{"formula": "cristobalite-type GeO2", "sg": "No. 92", "xc": "DFT-r2SCAN", "remark": "without LO-TO splitting", "maximum zone-center phonon frequency (no LO-TO splitting) [cm^-1]": 948, "experiment": "GeO2 (rutile-type, P42/mnm): highest zone-centre phonon = 873 cm⁻¹ (300 K, micro-Raman spectroscopy)"}
{"formula": "C40 CrSi2", "case": "uniaxial ε_[0001] = +1%, ε⊥ = 0", "xc": "DFT-r2SCAN", "remark": "without LO-TO splitting", "maximum zone-center phonon frequency (no LO-TO splitting) [cm^-1]": 481, "experiment": "CrSi2 (P6222): highest zone-centre phonon = 456 cm⁻¹ (the highest Raman-active mode, at 295 K, by Raman spectroscopy, on a single crystal)"}
{"formula": "SnCuF6", "sg": "No. 163", "xc": "SevenNet-l3i5 (machine-learned potential)", "remark": "without LO-TO splitting", "maximum zone-center phonon frequency (no LO-TO splitting) [cm^-1]": 524}
{"formula": "Ti4AuZn3", "sg": "P4/mmm", "xc": "SevenNet-l3i5 (machine-learned potential)", "remark": "without LO-TO splitting", "maximum zone-center phonon frequency (no LO-TO splitting) [cm^-1]": 260}
{"formula": "MoNaRbF6", "sg": "No. 149", "xc": "DFT-r2SCAN", "remark": "without LO-TO splitting", "maximum zone-center phonon frequency (no LO-TO splitting) [cm^-1]": 593}
{"formula": "GaV2S4", "sg": "No. 141", "xc": "PET-OMat-S (machine-learned potential)", "remark": "without LO-TO splitting", "maximum zone-center phonon frequency (no LO-TO splitting) [cm^-1]": 341}
{"formula": "Bi3KCs", "sg": "No. 69", "xc": "PET-MAD-S 1.6 (machine-learned potential)", "remark": "doubtful: it relaxed to a cell whose proportions differ from the given one's by over 8%; without LO-TO splitting", "maximum zone-center phonon frequency (no LO-TO splitting) [cm^-1]": 132}
{"formula": "AuAgNi2W2", "sg": "No. 74", "xc": "MACE-MPA-0 (machine-learned potential)", "remark": "without LO-TO splitting", "maximum zone-center phonon frequency (no LO-TO splitting) [cm^-1]": 210}
{"formula": "Hf2InRbO6", "sg": "No. 123", "xc": "DFT-PBEsol", "remark": "without LO-TO splitting", "maximum zone-center phonon frequency (no LO-TO splitting) [cm^-1]": 688}
{"formula": "Al3Rh", "sg": "No. 194", "xc": "DFT-PBEsol", "remark": "without LO-TO splitting", "maximum zone-center phonon frequency (no LO-TO splitting) [cm^-1]": 389}
{"formula": "Cd5ZnS4Te2", "sg": "P3m1", "xc": "PET-MAD-S 1.6+D3(BJ) (machine-learned potential)", "remark": "without LO-TO splitting", "maximum zone-center phonon frequency (no LO-TO splitting) [cm^-1]": 323}
{"formula": "Cu3AgPd", "sg": "No. 15", "xc": "DFT-PBEsol", "remark": "without LO-TO splitting", "maximum zone-center phonon frequency (no LO-TO splitting) [cm^-1]": 244}
{"formula": "Cr3V3Ge2", "sg": "No. 155", "xc": "MACE-MPA-0 (machine-learned potential)", "remark": "without LO-TO splitting", "maximum zone-center phonon frequency (no LO-TO splitting) [cm^-1]": 277}
{"formula": "InAlPBi", "sg": "P3m1", "xc": "DFT-PBEsol", "remark": "without LO-TO splitting", "maximum zone-center phonon frequency (no LO-TO splitting) [cm^-1]": 330}
{"formula": "Ga3AlPBi3", "sg": "Pmm2", "xc": "PET-MAD-S 1.6 (machine-learned potential)", "remark": "without LO-TO splitting", "maximum zone-center phonon frequency (no LO-TO splitting) [cm^-1]": 346}
{"formula": "CaSbO3", "sg": "C2/m", "xc": "SevenNet-l3i5 (machine-learned potential)", "remark": "without LO-TO splitting", "maximum zone-center phonon frequency (no LO-TO splitting) [cm^-1]": 610}
{"formula": "C4H11NO2", "sg": "No. 14", "xc": "CHGNet 0.3.0+D3(BJ) (machine-learned potential)", "remark": "without LO-TO splitting", "maximum zone-center phonon frequency (no LO-TO splitting) [cm^-1]": 3333}
{"formula": "Al2AgS4", "sg": "No. 111", "xc": "MACE-MPA-0 (machine-learned potential)", "remark": "without LO-TO splitting", "maximum zone-center phonon frequency (no LO-TO splitting) [cm^-1]": 413}
{"formula": "CS2", "sg": "No. 64", "xc": "r2SCAN+D3(BJ)", "remark": "without LO-TO splitting", "maximum zone-center phonon frequency (no LO-TO splitting) [cm^-1]": 1576, "experiment": "highest zone-centre phonon = 1530 cm⁻¹ (ATR infrared)"}
{"formula": "Ca2CdH6", "sg": "I4/mmm", "xc": "SevenNet-l3i5 (machine-learned potential)", "remark": "doubtful: it relaxed to a cell whose proportions differ from the given one's by over 8%; without LO-TO splitting", "maximum zone-center phonon frequency (no LO-TO splitting) [cm^-1]": 1577}
{"formula": "Pt2Co3Mo3", "sg": "No. 25", "xc": "EAM (force field)", "remark": "without LO-TO splitting", "maximum zone-center phonon frequency (no LO-TO splitting) [cm^-1]": 350}
{"formula": "Zn2Rh3Ba", "sg": "No. 191", "xc": "PET-OMat-S (machine-learned potential)", "remark": "without LO-TO splitting", "maximum zone-center phonon frequency (no LO-TO splitting) [cm^-1]": 247}
{"formula": "Bi2Tl2Ca", "sg": "No. 194", "xc": "DFT-PBEsol", "remark": "without LO-TO splitting", "maximum zone-center phonon frequency (no LO-TO splitting) [cm^-1]": 144}
{"formula": "BaAu2SnSeO3", "sg": "P1", "xc": "SevenNet-0 (machine-learned potential)", "remark": "without LO-TO splitting", "maximum zone-center phonon frequency (no LO-TO splitting) [cm^-1]": 539}
{"formula": "Ir7In", "sg": "Fm-3m", "xc": "PET-MAD-S 1.6 (machine-learned potential)", "remark": "without LO-TO splitting", "maximum zone-center phonon frequency (no LO-TO splitting) [cm^-1]": 228}
{"formula": "CoPt4", "sg": "I4/mmm", "xc": "DFT-PBEsol", "remark": "without LO-TO splitting", "maximum zone-center phonon frequency (no LO-TO splitting) [cm^-1]": 254}
{"formula": "C9H9ClO3", "sg": "No. 4", "case": "at 1.5 GPa", "xc": "r2SCAN+D3(BJ)", "remark": "without LO-TO splitting", "maximum zone-center phonon frequency (no LO-TO splitting) [cm^-1]": 3242}
{"formula": "PdNiCo2", "sg": "No. 129", "xc": "PET-OMat-S (machine-learned potential)", "remark": "without LO-TO splitting", "maximum zone-center phonon frequency (no LO-TO splitting) [cm^-1]": 254}
{"formula": "C13H16Ru", "sg": "No. 2", "case": "at 4 GPa", "xc": "r2SCAN+D3(BJ)", "remark": "without LO-TO splitting", "maximum zone-center phonon frequency (no LO-TO splitting) [cm^-1]": 3249}
{"formula": "NiNb", "sg": "Pm-3m", "xc": "DFT-PBEsol", "remark": "without LO-TO splitting", "maximum zone-center phonon frequency (no LO-TO splitting) [cm^-1]": 135}
{"formula": "Pt3LaB", "sg": "No. 99", "xc": "PET-OMat-S (machine-learned potential)", "remark": "without LO-TO splitting", "maximum zone-center phonon frequency (no LO-TO splitting) [cm^-1]": 544}
{"formula": "La2UO6", "sg": "No. 164", "xc": "LDA+U", "remark": "without LO-TO splitting", "maximum zone-center phonon frequency (no LO-TO splitting) [cm^-1]": 681}